Computed values

We ran PET-OMat-S (machine-learned potential) on CoFe2Ni (P4/mmm) ((001) plane strained biaxially by +1%) and found that its energy relative to the unstrained cell is 1.051 meV/atom and its mean in-plane stress, positive in tension is 1.299 GPa.
When Al2InO8ScSn2 (Pm) (3 GPa) is calculated with r²SCAN (remark: doubtful), the hole mass (harmonic mean over directions) is 1.216 m_e.
When PbSi7 (Amm2) is calculated with HSE (remark: doubtful: the gap is so narrow that the bands may be crossed or inverted), the calculated smallest direct gap is 0.410 eV.
We ran MACE-MPA-0 (machine-learned potential) on F6Li2Mn (P42/mnm) ((001) plane strained biaxially by -2.4%) and found that its energy relative to the unstrained cell is 4.456 meV/atom and its mean in-plane stress, positive in tension is -2.903 GPa.
Experiment gives Sb2O3 (Fd-3m) a volume of 17.34 Å³/atom (diffraction). We ran PET-OMAD-S+D3(BJ) (machine-learned potential) on Sb2O3 (Fd-3m) and found that its volume is 15.7 Å³/atom.
We ran PBE0 on InGaPAs (Pmm2) (+1.2% uniaxial strain along [010]) and found that its calculated band gap is 1.47 eV.
When CuPt-ordered AlAs2Ga (R3m) (1 GPa) is calculated with GGA-PBE (remark: without LO-TO splitting), the top optical phonon is 355 cm-1.
We ran GGA-PBE on AlAsGaP (Pm) and found that its hole mass (harmonic mean over directions) is 0.224 m_e.